DFT results

| crystal | symmetry | system | functional | remark | result | lab value |
|---|---|---|---|---|---|---|
| gas-phase reaction InMe3 → InMe2 + Me | - | - | ωB97M(2)//PBE0-D3(BJ) | not checked against measurements | bond dissociation enthalpy at 298 K 270.3 kJ/mol | - |
| Sr-site-substituted SrTiO₃ in the perovskite structure (1 Ba per 4 f.u.) | - | (001) film clamped to the lattice of SrRuO3, space group Pm, pseudocubic axes a ≤ b, single domain at 0 K and fixed strain | DFT (PBEsol) | the same calculation in r2SCAN+rVV10 missed its lab check; for one orientation of the dopants; seems to include a switch that may be irreversible; the cell is polar, so this may be a frozen ferroelectric's response; omits the quantum motion that keeps real SrTiO3 non-polar | permittivity between fields of ±1 MV/cm (normal to the film) 322; polarization induced by 1 MV/cm (normal to the film, in the stiffer sense) 5.77 μC/cm²; energy density stored at 1 MV/cm (normal to the film, in the stiffer sense) 2.55 J/cm³ | - |
| I in place of one Al atom 4.3 Å below the Al/Rh-terminated RhAl(110) surface | - | - | BEEF-vdW on rescaled rev-vdW-DF2 geometries | the same calculation in rev-vdW-DF2 missed its lab check on pure metals | substitution energy (I taken from gaseous HI minus ½ H2, Al returned to solid Al) 6.19 eV | - |
| amorphous InGaZnO_x (In/Ga/Zn molar ratio 5/1/6) | - | In atom (bonded to 5 O; to 6 O without the defect; 3.26 Å from the defect) at interstitial H (charge -1; as a hydroxyl; nearest metals Zn at 2.3 Å, Zn at 2.4 Å, Zn at 2.8 Å, Zn at 2.8 Å and In at 2.8 Å) | DFT (r2SCAN) | such values missed their lab check, which had only other elements; a learned potential made the glass; it may ionize in a larger cell; metals trap two of the electrons, and in HSE06 such forms are almost never as stable as charge +1; includes a lasting rearrangement of the glass | quadrupole coupling C_Q of ¹¹⁵In 289 MHz; field-gradient asymmetry η 0.51 | - |
| two-atom system of uncharged Ar and Lu in free space | - | lowest electronic state found, relative to the separated-atom limit | scalar-relativistic r²SCAN | not checked against measurements | interaction energy (0.7 Å apart) 553.1 eV; interaction energy (0.8 Å apart) 340.3 eV; interaction energy (0.9 Å apart) 213.7 eV; interaction energy (1 Å apart) 137.8 eV; interaction energy (1.1 Å apart) 91.74 eV; interaction energy (1.2 Å apart) 62.13 eV | - |
| α-quartz SiO₂ | - | carbon–zirconium defect pair (C(Si)–Zr(Si)), charge state 0 | DFT (r2SCAN) | such values missed their lab check | initial-state O 1s binding-energy shift from the perfect crystal (one atom 3.2 Å from the defect's centre) -0.31 eV; initial-state Si 2p binding-energy shift from the perfect crystal (one atom 3.2 Å from the defect's centre) 0.24 eV; initial-state Si 2p binding-energy shift from the perfect crystal (one atom 3.5 Å from the defect's centre) 0.23 eV; initial-state Si 2p binding-energy shift from the perfect crystal (one atom 3.8 Å from the defect's centre, the lower in value of 2 sorts there) -0.22 eV; initial-state Si 2p binding-energy shift from the perfect crystal (one atom 3.8 Å from the defect's centre, the higher in value of 2 sorts there) 0.12 eV; initial-state O 1s binding-energy shift from the perfect crystal (one atom 4.1 Å from the defect's centre) 0.12 eV | - |
| gas-phase dissociation MoCl(OMe) → Mo(OMe) + Cl | - | - | CCSD(T)//ωB97X-D3(BJ) | not checked against measurements | bond dissociation energy at 0 K 4.32 eV | - |
| bare TiSi₂ (C54) (001) | - | reaction [C4H10O3P]H* + Hf(NMe2)4 → [C4H10O3P]Hf(NMe2)3* + HNMe2 (Hf(NMe2)4 = tetrakis(dimethylamido)hafnium) at a full inhibitor layer of butylphosphonic acid (bound by BuPO3H2 → PC4H10O3* + H*; 3.8 per nm²), surface cell area 1.57 nm² | r²SCAN+rVV10 | not checked against measurements; other bonds change too; the slab has a lower form; the top may be a constrained point on the way into the layer | transition-state energy (relative to the separated reactants) -0.41 eV | - |
| bare Cu(111) slab | - | trimethoxy(propyl)silane adsorbed, surface cell area 1.48 nm² | rev-vdW-DF2//r²SCAN+rVV10 | this method missed its lab check on desorption | molecular adsorption energy (negative if bound) -0.89 eV | - |
| 4H-SiC | P6₃mc | chlorine–vacancy defect pair (Cl(C)–V(C)), 4H polytype, charge +2, spin 1/2, on the quasi-cubic site of C and the quasi-cubic site of C, about C1 symmetry, nucleus: Si with 3 C at 1.87 to 1.91 Å and 1 Si at 2.62 Å, 3.2 Å from the atom with the most spin | DD-PBE0 on HSE06 geometries | the isotropic part lacks core polarization | isotropic ²⁹Si hyperfine coupling a -193 MHz; axial ²⁹Si hyperfine coupling b (A∥ = a + 2b) -23.5 MHz | - |
| amorphous In-Ga-Zn oxide (In:Ga:Zn = 1:3:2) | - | O atom (of a hydroxyl; neighbours Ga at 1.91 Å (which has 5 O), Zn at 2.38 Å (5 O), In at 2.44 Å (4 O); H at 0.988 Å; 0.99 Å from the defect) at interstitial H (charge -1; as a hydroxyl; nearest metals Ga at 2.4 Å, Ga at 2.5 Å, Zn at 2.6 Å, Zn at 2.7 Å and In at 2.8 Å) | LAK ΔSCF on r²SCAN geometries | a learned potential made the glass; metals trap two of the electrons, and in HSE06 such forms are almost never as stable as charge +1; without the cell's charged background, about 0.2 eV higher per unit of positive charge | core-level O 1s binding-energy shift (relative to its element's mean in the defect-free film) -0.10 eV | - |
| gaseous Sn(hmds)2 | - | name: bis(bis(trimethylsilyl)amido)tin | ωB97M-V//ωB97X-D3(BJ) | - | change in the cation's energy on relaxing from the neutral's geometry -0.50 eV; change in the anion's energy on relaxing from the neutral's geometry -0.49 eV | - |
| WCl5 adsorbed on Ir(111), with a quarter layer of O in fcc hollows (2×2) | - | coverage 0.98 per nm², intact | vdW-DF2 | not checked against measurements; a bond of the surface opens | adsorption energy (negative if bound) -2.57 eV | - |
| cleavage of the Ti–O bond by aqueous H₂PO₄⁻ in the Ti(OH)₃-OTi(OH)₃ cluster model of TiO₂ | - | with 3 extra explicit water molecules and 1 M etchant, route where the new group first attaches to the metal | ωB97M-V/SMD//B3LYP-D4 | this method missed its lab check; includes the metal's uptake of water; the metal may hold too few waters; forms with a further bridge, which can be much lower, were left out | Gibbs energy of the reactant complex relative to the separated reactants (25 °C) -4.6 kJ/mol; Gibbs energy of the first transition state relative to the separated reactants (Ti-O forms, 25 °C) 0.3 kJ/mol; Gibbs energy of the first intermediate relative to the separated reactants (with the bond whole and a new group other than water on the metal, 25 °C) -21.3 kJ/mol; Gibbs energy of the second transition state relative to the separated reactants (Ti-O forms, 25 °C) -16.2 kJ/mol; Gibbs energy of the second intermediate relative to the separated reactants (with the bond whole and a new group other than water on the metal, 25 °C) -43.6 kJ/mol; Gibbs energy of the third transition state relative to the separated reactants (2 H transfers, 25 °C) 16.7 kJ/mol | - |
| LiMgAuSn | F-43m | - | DFT (r2SCAN) | the lattice has imaginary phonons at 295 K in one or more functionals | lattice constant a 6.626 Å | a = 6.465 Å (diffraction) |
| hexagonal La₂O₃ | P3̄m1 | lanthanum-site vanadium, Δμi = 0 for all elements, relative to the elemental phases | hybrid DFT (HSE06) | a hybrid suits this metal reservoir poorly; not checked against measurements | formation energy with Fermi level at valence band top (charge -2) 11.78 eV; formation energy with Fermi level at valence band top (charge -3) 16.82 eV | - |
| AgSbTe₂ | P4/mmm | DFT-r2SCAN optimised crystal structure | DFT (r2SCAN) | without dispersion, so weakly bound layers or chains may lie too far apart; the lattice has imaginary phonons at 295 K in one or more functionals | mean Fermi velocity 8.37 ×10⁵ m/s | - |
| fluorinated α-Al2O3(0001), with 15.3 F per nm² | - | ligand transfer F* + HI → I* + HF, which hands I to a top Al atom (originally bonded to 3 O and 3 F), 1.37 nm² cell | rev-vdW-DF2//r²SCAN+rVV10 | r2SCAN+rVV10 missed its lab check on barriers; a lower path may exist | activation barrier (from the adsorbed state) 3.59 eV; transition-state energy (relative to the separated reactants) 3.45 eV; reverse barrier (from an intermediate) 1.77 eV; overall barrier (largest rise from any state to a later one, desorption included) 3.59 eV | - |
| Ga₂O₃ in the amorphous phase | - | O atom (bonded to 3 Ga; 2.83 Å from the defect) at an O vacancy (charge 0; the missing O was bonded to 3 Ga; nearest metals Ga at 1.3 Å, Ga at 1.7 Å, Ga at 3.0 Å, Ga at 3.2 Å and Ga at 3.3 Å) | HSE06 on r²SCAN geometries | such values missed their lab check; a learned potential made the glass; includes a lasting rearrangement of the glass; the sign means little, as η is near 1 | quadrupole coupling C_Q of ¹⁷O -4.64 MHz | - |
| stack of nitrided SiO2 on Si0.75Ge0.25(110) strained to Si | - | interface (2) | HISS | one small model of the interface; the same calculation in HSE06 missed its lab check | valence band offset (VBM of Si0.75Ge0.25 less that of amorphous SiO2) 4.42 eV; conduction band offset (CBM of amorphous SiO2 less that of Si0.75Ge0.25) 2.96 eV | - |
| layered hexagonal (held flat) GaN with Ca on 12.5% of the cation sites and Si on 12.5% of the cation sites | - | stress-free, one quasi-random Ga36Ca6Si6N48 cell | r²SCAN+rVV10 | - | volume per cation site 22.69 Å³; c/a ratio 1.358 | - |
| an extra Zr atom in amorphous TaN | - | relaxed from the largest voids, mean over sites | PBEsol on r²SCAN geometries | not checked against measurements; a learned potential made the glass | solution energy (against bulk Zr) -1.59 eV | - |
| amorphous indium zinc oxide with an atomic In:Zn ratio of 1:1 | - | O atom (neighbours Zn at 2.04 Å (which has 4 O), In at 2.07 Å (5 O), In at 2.14 Å (5 O), In at 2.28 Å (6 O)), defect-free quenched configuration #3, spectral broadening 1 eV, measured ZnO peak used as the energy calibration standard | LAK with a full core hole on r²SCAN geometries | such values missed their lab check; a learned potential made the glass | onset of the O K-edge absorption (where the cross-section reaches 0.25 Mb) 531.72 eV; centroid of the O K-edge absorption (over 528 to 548 eV) 538.22 eV; peak energy of the O K-edge absorption (1st of 2 peaks) 534.2 eV; peak energy of the O K-edge absorption (2nd of 2 peaks) 538.2 eV | - |
| low-density amorphous InGaZnO₄ (5.53 g/cm³) | - | O atom (of a hydroxyl; neighbours In at 2.09 Å (which has 5 O), In at 2.14 Å (6 O), In at 2.52 Å (7 O); H at 0.996 Å; 1.0 Å from the defect) at interstitial H (charge +1; as a hydroxyl; nearest metals Zn at 2.5 Å, In at 2.6 Å, In at 2.6 Å, In at 2.7 Å and Ga at 2.9 Å), convolved with a 1 eV broadening function, energies calibrated on the observed peak of ZnO | LAK with a full core hole on r²SCAN geometries | not checked against measurements; a learned potential made the glass | peak cross-section of the O K-edge absorption (1st of 2 peaks) 0.64 Mb; peak cross-section of the O K-edge absorption (2nd of 2 peaks) 1.34 Mb | - |